Computed values

Experimentally, unstrained VIr (P4/mmm) has a volume of 14.00 Å³/atom (diffraction). tetragonal VIr (-0.5% biaxial strain in the (100) plane) was studied in PBEsol, where its average volume per atom equals 13.4 Å³/atom.
Within PBEsol, YLaAgCu in F4̄3m, No. 216 is found to have a bulk elastic modulus of 67 GPa.
Experiment gives unstrained W2B (I4/mcm) a band gap of 0 eV (a metal, no gap). tungsten hemiboride (W₂B) in I4/mcm, No. 140 (-0.75% biaxial strain in the (110) plane) was studied in optB88-vdW, where its calculated energy band gap equals 0.00 eV.
Within r²SCAN, TaNi₂Cu in I4̄m2, No. 119 is found to have an intrinsic resistivity at 300 K of 76.7 μΩ·cm.